Calculated properties

Formula & Symmetry & System & Functional & Remark & Result & experiment \\
\hline
monoclinic MgSc$_4$In$_2$HfO$_{12}$ & C2 & - & WC & - & mean atomic volume 14 Å3/atom & - \\
α-GeTe & R3m & - & HSE06@PBE & - & computed largest E$_g$ near the Fermi energy 0.933 eV; computed occupied-unoccupied gap 0.933 eV & optical gap = 0.8 eV (crystalline, approximate absorption edge, probably Burstein-shifted above the true gap) \\
Sb2Se3 & Pnma & sheet, 2 layers & r²SCAN+rVV10 & - & VBM depth below vacuum 5.2 eV & Sb2Se3 (orthorhombic, Pbnm setting, Pnma): ionisation energy = 5.13 eV ((100) face, XPS valence band edge and secondary electron cut-off) \\
monoclinic AuInSn & C2/m & (001) facet, slab thickness = 5.8 Å & PBE & - & density of states within about 0.2 eV of the Fermi energy 0.552 states/eV per atom & - \\
trigonal GeSSe & P3m1 & sheet, thickness 1 layer & PBEsol+D3 & doubtful: the gap is so narrow that the bands may be crossed or inverted & computed E$_g$ 0.0 eV & - \\
tetragonal In$_4$SnPb$_3$ & I$\bar{4}$2m & - & PBEsol & - & ΔE$_f$ 0.1 eV atom⁻¹ & - \\
trigonal Pt$_2$Ni$_2$GeSi & P3m1 & - & SevenNet-l3i5 (machine-learned potential) & - & C44 35.64 GPa & - \\
α-quartz SiO$_2$ & P3$_1$21 & (10$\bar{1}$0) facet, slab thickness = 10.0 Å & HSE06+D3(BJ) & - & computed E$_g$ 5.6 eV & bulk SiO2 (quartz, P3121): band gap = 9.0 eV (approximate) \\